First-principles data

hybrid DFT (HSE06) predicts that a (11-20) slab of Rh-Pt compound RhPt3 (R-3m) (12.4 Å thick) (remark: doubtful: it includes the strain energy of another functional's geometry) has a γ_surf of 2.11 J/m^2.
DFT (PBEsol) predicts that the (010) surface of SrInClBr2 (P21/m) (14.1 Å film) has an ionization energy of 5.48 eV.
DFT (LDA) predicts that a (010) film of Ti3V2C5 (about 8 Å thick) has an electron work function of 4.54 eV.
DFT (LDA) predicts that the (010) surface of Pb3CdSeTe3 (Cm) (6.6 Å film) has an E_vac − E_CBM of 4.27 eV.
DFT (PBEsol) gives a (1 1 0) slab of NaCl-type indium monoarsenide (12.0 Å thick) a γ_surf of 0.63 J/m^2. In the lab, InAs (F-43m) shows a surface energy of 0.43 J/m² (single crystal, (110) face, indentation).
hybrid DFT (HSE06) gives Ge substituting for Sb in alpha-Cs3Sb2Cl9 (P-3m1) (1 in 4) (remark: doubtful: the moment doesn't fit the electron count, so bands are partly filled on this k-mesh) a calculated largest spacing between adjacent energy levels near the Fermi level of 1.931 eV, a calculated energy gap between occupied and unoccupied states of 0.000 eV, a total magnetic moment per cell of 0.500 Bohr magnetons and a maximum site-projected spin moment of 0.154 Bohr magnetons. When undoped Cs3Sb2Cl9 (P-3m1) is measured, the optical gap is 2.96 eV (powder, absorption edge).
DFT (r2SCAN) predicts that the (100) surface of La4CoBi2 (I4/mmm) (12.4 Å film) has an average nearest-neighbor distance of 2.894 Å, a vertical distance between the film's topmost and bottommost nuclei of 10.47 Å and a shortest nearest-neighbor distance of 2.342 Å.
DFT (PBEsol) predicts that Sc2PSe (R-3m) has an average volume per atom of 18.9 Å³/atom.
AM05 gives a neutral Se vacancy (next to 3 Hg and 1 Zn) in Hg2ZnSe3 (P3m1) (24-atom cell, from the pure elements) (remark: doubtful: it includes the strain energy of another functional's geometry) a defect formation enthalpy ΔHf of 2.02 eV.
PET-OMat-S (machine-learned potential) gives MgPb3Sn2Se6 (magnesium lead tin selenide) (P3m1) a Voigt–Reuss–Hill shear modulus of 22.66 GPa, a VRH Young's modulus of 58.63 GPa, an elastic tensor component C11 of 70.79 GPa, an elastic tensor component C12 of 29.25 GPa, an elastic tensor component C13 of 38.60 GPa and an elastic tensor component C33 of 72.59 GPa.
DFT (r2SCAN) gives a (1 1 0) slab of zircon-type gadolinium chromate(V) (5.1 Å thick) a calculated electronic band gap of 0.30 eV.
LAK gives a (1 0 0) slab of MgZrTiO5 (magnesium zirconium titanium oxide) (C2/m) (10.0 Å thick) an ionization energy of 7.56 eV.
EV93 gives SbAsTe3 (Pnma) a calculated largest spacing between adjacent energy levels near the Fermi level of 0.564 eV and a calculated energy gap between occupied and unoccupied states of 0.564 eV.
DFT (PBEsol) gives V3CuAg (Fmm2) (remark: doubtful: it relaxed to a cell whose proportions differ from the given one's by over 8%) a density of states N(E) averaged over approximately EF ± 0.4 eV of 0.817 states/eV per atom and a mixing energy relative to V3Cu2 and V3Ag2 in the I4/mmm structure of 15.30 meV atom⁻¹.
hybrid DFT (HSE06) gives Ba3Er2O5Cl2 (I4/mmm) a calculated largest spacing between adjacent energy levels near the Fermi level of 4.813 eV, a calculated energy gap between occupied and unoccupied states of 4.813 eV and a maximum site-projected spin moment of 2.955 Bohr magnetons.
DFT (PBEsol) gives a (1 0 0) slab of ordered PbSe0.75Te0.25 (Imm2) (15.5 Å thick) an average nearest-neighbor distance of 2.966 Å, a vertical distance between the film's topmost and bottommost nuclei of 12.78 Å and a shortest nearest-neighbor distance of 2.888 Å.
r2SCAN+rVV10 predicts that neutral antisite Se on the Te sublattice (site 1 of 4) in ordered PbSnSe0.75Te1.25 (Cm) (pure-element reservoirs, 32-atom supercell) (remark: doubtful: it includes the strain energy of another functional's geometry) has a defect formation enthalpy ΔHf of -0.22 eV.
r2SCAN+D3(BJ) predicts that a neutral missing Ru atom in Ru-Cu compound RuCu5 (C2/m) (30-atom simulation cell) has a density of states N(E) averaged over approximately EF ± 0.4 eV of 0.547 states/eV per atom.
PET-OMat-S (machine-learned potential) predicts that In2GaAlTe4 (I-42m) has a minimum optical phonon frequency ω_min at the Γ point (imaginary modes negative) of -26.13 cm-1.
hybrid DFT (HSE06) gives P substituting for O (site 1 of 3) in WAlO4 (C2/m) (12.5% P) a calculated energy gap between occupied and unoccupied states of 0.862 eV, a total magnetic moment per cell of 1 Bohr magnetons and a maximum site-projected spin moment of 0.196 Bohr magnetons.
DFT (PBEsol) predicts that the Gd-Y-Ag-In compound GdY2Ag3In3 (Amm2) has a magnetization M of 0.79 μB/atom.
hybrid DFT (HSE06) predicts that a (0001) slab of Mg-Cu-Zn compound MgCu2Zn4 (R-3m) (18.5 Å thick) (remark: doubtful: it includes the strain energy of another functional's geometry) has a γ_surf of 1.10 J/m^2.
rVV10 predicts that a two-dimensional (2D) nanosheet of silicon monophosphide (R3m) (2-layer slab) has an E_vac − E_CBM of 4.58 eV.
DFT (r2SCAN) gives a neutral H interstitial defect in TiCu3S4 (titanium copper sulfide) (P-43m) (32-atom simulation cell) a density of states N(E) averaged over approximately EF ± 0.4 eV of 0.601 states/eV per atom.
hybrid DFT (HSE06) gives a (11-20) slab of Ag-Cu compound AgCu6 (R-3) (6.8 Å thick) an electron work function of 4.17 eV.
HSEsol predicts that the (100) surface of SrCaCr2O8 (I-4m2) (11.1 Å film) has an E_vac − E_CBM of 4.46 eV.
M06-SX gives ordered Mg0.625Zn0.375O (P3m1) a calculated largest spacing between adjacent energy levels near the Fermi level of 3.838 eV and a calculated energy gap between occupied and unoccupied states of 3.838 eV.
hybrid DFT (HSE06) predicts that a (0 1 0) slab of Ir2Al8Ge (iridium aluminum germanide) (C2/m) (7.1 Å thick) has a density of states N(E) averaged over approximately EF ± 0.2 eV of 0.314 states/eV per atom.
r2SCAN+D3(BJ) gives neutral antisite Pb on the Ca sublattice in Ca2PbI6 (calcium lead iodide) (P-31m) (27-atom simulation cell) a mean outward NN displacement Δr around the defect of 0.093 Å and a largest atomic shift in the host crystal of 0.094 Å.
PET-OMat-S (machine-learned potential) predicts that MnFeSn4 (I422) has an average volume per atom of 19.4 Å³/atom.
DFT (r2SCAN) gives C substituting for N (next to 2 Nb and 4 Ta) in TaNb2N3 (P21/m) (1 in 12) a lattice parameter a of 2.975 Å, a cell parameter along the b axis of 5.573 Å, a unit-cell parameter c of 7.875 Å, an average distance from the impurity site to the 6 nearest atoms of 2.204 Å and a relative change in volume per atom of 0.298 %.
r2SCAN+SOC predicts that SrPt5Sb (strontium platinum antimonide) (P-1) has a density of states N(E) averaged over approximately EF ± 0.4 eV of 0.626 states/eV per atom.